First-principles data

Compound, Symmetry, System, Theory, Remark, Result, experiment
Li2PtSb, F-43m, "neutral Li_Pt, 32-atom supercell", PBE, -, mean outward displacement of first-shell atoms from the defect site 0.044 angstrom; maximum host-atom displacement 0.076 angstrom, -
Rb2O6IBr, R3m, -, r²SCAN+D4, -, formation energy from the elements -0.93 eV per atom, -
cesium triiodide(001) slab, Pnma, 10.5 Å thick, MS2, -, electron affinity (EA) 4.00 eV, -
BaCaZnN2, Cmcm, -, MACE-MPA-0 (machine-learned potential), -, highest zone-center phonon frequency of the computed cell 676.4 1/cm, -
Ti2CoAl3, P4mm, "(110) surface, 8.2 Å film", PBEsol, -, surface energy σ 1.76 J/m2, -
TiVCo2Si2(100) slab, Pmn21, 5.4 Å thick, LDA, doubtful: it includes the strain energy of another functional's geometry, surface energy σ 3.20 J/m2, -
Ga8Se5TeS2, -, isolated sheet, r2SCAN, doubtful, ionization energy 5.76 eV, -
platinum(IV) sulfide, P-3m1, -, LDA, -, average volume per atom 16.5 Å³ per atom, volume 18.26 Å³/atom (diffraction)
Al3InSbAs3, R3m, -, PBE, -, formation energy from the elements -0.32 eV per atom, -
manganese aluminum(110) slab, P4/mmm, 15.5 Å thick, PBEsol, -, E_vac − EF 4.62 eV, -
ZrTi3Si4, Pm, "neutral Si vacancy (site 2 of 4), 32-atom cell, from the pure elements", PBE, -, defect formation energy 2.59 eV, -
BaLiAgGeSe4, I-4, -, PBE, doubtful: it includes the strain energy of another functional's geometry, alloy formation enthalpy from the I222 parent compounds BaAg2GeSe4 and BaLi2GeSe4 5.121 meV per atom, -
CaMg2, P63/mmc, "neutral Mg_Ca, 36-atom host supercell, Mg-rich regime", SCAN, doubtful: it includes the strain energy of another functional's geometry, defect formation energy 0.24 eV, -
WMoS4, -, "neutral W_Mo in a sheet, 36-atom supercell", BLYP, -, ionization energy 5.59 eV, -
Pb2TiSnO6, I4mm, "neutral Sn_i, 30-atom supercell, referenced to the pure elements", MACE-MPA-0 (machine-learned potential), -, defect formation energy 5.43 eV, -
Ga2TeSe, R3m, "isolated sheet, N = 3 layers", PBEsol+D3(BJ), -, calculated Eg^dir 0.625 eV, "GaTe0.5Se0.5 (alloy, monoclinic, C2/m): band gap 1.8 eV (nanostructure, photoluminescence)"